Computed values

orthorhombic SiAs2, nanosheet, 2 ML
functional: HSE06+D3
theoretical smallest direct gap: 1.889 eV

RaFAt (P4/nmm)
functional: HISS
theoretical smallest direct gap: 4.376 eV

GeSiO4(001) surface (P-421m, No. 113), film thickness 16.8 Å
functional: r2SCAN meta-GGA
theoretical smallest direct gap: 1.621 eV

WSi2O6 (C2/c, No. 15)
functional: HSE06 hybrid DFT
theoretical smallest direct gap: 1.226 eV

antimonselite (Sb2Se3), nanosheet, 1-layer slab
functional: r²SCAN+rVV10
theoretical smallest direct gap: 1.067 eV
observed: bulk Sb2Se3 (orthorhombic, Pnma): smallest direct gap = 1.17 eV (298 K)

Li4BaAs2 (R-3m, No. 166)
functional: GW (G0W0@PBEsol)
theoretical smallest direct gap: 1.735 eV

SnZnGe2O6 (C2/c), (010) surface, 10.2 Å film
functional: HSE06 hybrid DFT
theoretical smallest direct gap: 3.303 eV

Tl2HSBr, (100) surface slab, ≈12-Å-thick layer with the outermost Tl substituted by In, indices in the ordered crystal's lattice basis
functional: HSE06 hybrid DFT
theoretical smallest direct gap: 2.467 eV

MgCd2O3 (Cmc21), (100) surface, 5.3 Å film
functional: HSE06 hybrid DFT
theoretical smallest direct gap: 2.719 eV

LaH2I (P-3m1), sheet, 1 layer
functional: HSE06+D3
theoretical smallest direct gap: 3.465 eV

CuNiSbS3(010) surface (P212121, No. 19), film thickness 11.1 Å
functional: HISS
theoretical smallest direct gap: 1.686 eV

Al2GeO5(001) surface (Cmcm, No. 63), film thickness 4.7 Å
functional: PBEsol+D3
theoretical smallest direct gap: 2.606 eV

HfZrSe3Te (C2/m)
functional: HISS
theoretical smallest direct gap: 0.643 eV

Rh2S3 (Pbcn)
functional: HISS
theoretical smallest direct gap: 1.592 eV
observed: band gap = 0.8 eV (300 K, thermal activation)

MoSTe (Imm2, No. 44), nanosheet, 2 ML
functional: DFT-LDA
theoretical smallest direct gap: 1.133 eV

PbI2 (P3m1, No. 156), nanosheet, 4 ML
functional: MGGAC
theoretical smallest direct gap: 3.150 eV
observed: PbI2 (R-3m): band gap = 2.98 eV (film, 1 layer, scanning tunnelling spectroscopy)

KBaSb (F-43m, No. 216)
functional: HSE06 hybrid DFT
theoretical smallest direct gap: 1.958 eV

MgCN2(11-20) surface (P63/mmc, No. 194), film thickness 4.9 Å
functional: r²SCAN+rVV10
theoretical smallest direct gap: 3.264 eV

SiS (Cmc21, No. 36), nanosheet, 2 ML
functional: HISS
theoretical smallest direct gap: 1.215 eV

In2SnTeO8 (Cmmm)
functional: DFT (PBEsol)
theoretical smallest direct gap: 0.558 eV

In3Al2N4As(11-20) surface (R3m, No. 160), film thickness 5.3 Å
functional: HSEsol
theoretical smallest direct gap: 1.187 eV

In2Al2BAs5(11-20) surface (R3m, No. 160), film thickness 6.0 Å
functional: DFT (PBEsol)
remark: doubtful: the gap is so narrow that the bands may be crossed or inverted
theoretical smallest direct gap: 0.128 eV

Zr2TiO6(101) surface (P42/mnm, No. 136), film thickness 8.5 Å
functional: HSE06 hybrid DFT
theoretical smallest direct gap: 5.545 eV

YWN3(010) surface (Pmc21, No. 26), film thickness 11.8 Å
functional: HISS
theoretical smallest direct gap: 3.012 eV

Ga3PAs2 (C2221, No. 20)
functional: HSE06 hybrid DFT
theoretical smallest direct gap: 1.740 eV

CsRbBi2S4 (C2)
functional: mBEEF
theoretical smallest direct gap: 2.273 eV

HfSnO4(010) surface (P2/c, No. 13), film thickness 11.5 Å
functional: HSE06 hybrid DFT
theoretical smallest direct gap: 4.503 eV

SrSbO2Cl (Cmcm), (100) surface, 5.6 Å film
functional: DFT (PBEsol)
theoretical smallest direct gap: 2.251 eV

SrSn2Se3 (P-3m1), (10-10) surface, 7.4 Å film
functional: GW (G0W0@r²SCAN)
theoretical smallest direct gap: 1.540 eV

BaAgI3(001) surface (C2/m, No. 12), film thickness 10.2 Å
functional: optB88-vdW
theoretical smallest direct gap: 2.901 eV

Sc2S2Te(010) surface (Immm, No. 71), film thickness 10.1 Å
functional: HSE06 hybrid DFT
theoretical smallest direct gap: 2.232 eV

RbIn4I5, (100) surface slab, thickness ≈ 11 Å, indexed as {310} in the underlying cubic cell, Au substituted for the outermost In
functional: r2SCAN meta-GGA
theoretical smallest direct gap: 1.927 eV